orthorhombic CoSO₄ in #63, (100)-plane biaxial strain: +1.2%
functional: r2SCAN
volume per atom: 11.2 Å3/atom
observed: unstrained CoSO4 (Pnma): volume = 11.45 Å³/atom (diffraction)

tetragonal AlIn₅N₆ in #115, (001)-plane biaxial strain: +1.5%
functional: r2SCAN
strain-induced change in total energy: 2.939 meV/atom
mean in-plane stress σ∥ (positive = tensile): 2.210 GPa

tetragonal TiBaO₃ in #99, at 2 GPa
functional: PBEsol
volume per atom: 12.6 Å3/atom
observed: TiBaO3 (P4mm) at ambient pressure: volume = 12.81 Å³/atom (298 K, diffraction)

hexagonal OsHfSi in #189, uniaxial ε_[11-20] = +2.4%, ε⊥ = 0
functional: r2SCAN
strain-induced change in total energy: 11.11 meV/atom
applied uniaxial stress (σ > 0 for tension): 9.255 GPa